Simulation summary

Q: What does r2SCAN+SOC give for Nb₂Sb₄Si₄TaW (space group I4mm)?
A: The formation energy is -0.28 eV per atom.

Q: What does rVV10 give for C₄H₈N₃O₄P (space group P1) (at 4.5 GPa)?
A: The volume is 8.0 Å³ per atom.
Experimentally, C4H8N3O4P (P1) at ambient pressure has a volume of 9.61 Å³/atom (293 K, diffraction).

Q: What does PBEsol give for Co₃Pd₅ (space group P2/m) (remark: not the ground state)?
A: The net magnetic moment is 0.00 μB per atom.

Q: What does rMS-RPBEl give for ordered Mg₀.₂₅Cd₀.₅Hg₀.₂₅S (space group I4̄2m)?
A: The formation energy is -0.65 eV per atom.

Task: estimate the HSE06+D3(BJ) result for TiPt2S5Se (space group Cm) (+1.5% uniaxial strain along [100], other dimensions held).
Answer: calculated band gap 1.36 eV

Q: What does optB88-vdW give for Cu₂GeSb₂Sr (space group P3̄m1) (+2% biaxial strain in the (0001) plane, other dimensions held)?
A: The density of states within about 0.2 eV of the Fermi level is 0.133 states/eV per atom.

Task: estimate the MACE-MPA-0 (machine-learned potential) result for Re₃Te₈V (space group R3̄m) (remark: doubtful: it includes the strain energy of another functional's geometry).
Answer: formation energy 0.09 eV per atom

Q: What does rev-vdW-DF2 give for L12 CrPt3 (space group Pm-3m)?
A: The bulk modulus is 248 GPa.

Q: What does r²SCAN give for GePd₅Re (space group P4/mmm) (on the lattice of RePd5Si)?
A: The mean distance to the nearest neighbour is 2.552 Å and the mean distance from the Ge site to its 8 nearest neighbours is 2.472 Å.

Q: What does PET-MAD-S 1.6 (machine-learned potential) give for AlAu₆ (space group R3̄) (at 5 GPa)?
A: The volume is 16.7 Å³ per atom.

Task: estimate the PBEsol result for IrNi3Cu4 (space group I4/mmm) (at 15 GPa).
Answer: density of states within about 0.2 eV of the Fermi level 1.329 states/eV per atom, spin polarisation near the Fermi level -36.66 % and largest spin moment on one atom 0.402 μB

Task: estimate the rVV10 result for C₁₀H₁₈Br₂N₄S₂Sn (space group P1̄).
Answer: volume 11.2 Å³ per atom
Measurements on C10H18Br2N4S2Sn (P-1) find a volume of 11.75 Å³/atom (293 K, diffraction).

Q: What does r²SCAN give for Ag₅Ba (space group P6/mmm)?
A: The density is 8.252 g/cm³, the mean distance to the nearest neighbour is 2.937 Å, the lattice constant a is 5.857 Å, the lattice constant c is 4.584 Å and the mean distance from the Ag site to its first shell of neighbours is 2.875 Å.
As measured, Ag5Ba (P6/mmm) has a = 5.71, c = 4.64 Å (D2d).

Task: estimate the AM05 result for VMn2Ge (space group P4/mmm).
Answer: density of states within about 0.2 eV of the Fermi level 0.786 states/eV per atom, mean Fermi velocity 2.269 10⁵ m/s, spin polarisation near the Fermi level -65.74 % and largest spin moment on one atom 0.578 μB

Q: What does PBEsol give for Co₅Ga₆ (space group Immm) (-1% uniaxial strain along [100])?
A: The density of states within about 0.4 eV of the Fermi level is 0.548 states/eV per atom, the energy relative to the unstrained cell is 0.973 meV/atom and the uniaxial stress, positive in tension is -2.419 GPa.

Q: What does HSEsol give for HfInPd₂ (space group P4/mmm) (+1.5% uniaxial strain along [100], other dimensions held)?
A: The density of states within about 0.2 eV of the Fermi level is 0.348 states/eV per atom, the mean Fermi velocity is 5.337 10⁵ m/s, the energy relative to the unstrained cell is 2.192 meV/atom and the uniaxial stress, positive in tension is 2.664 GPa.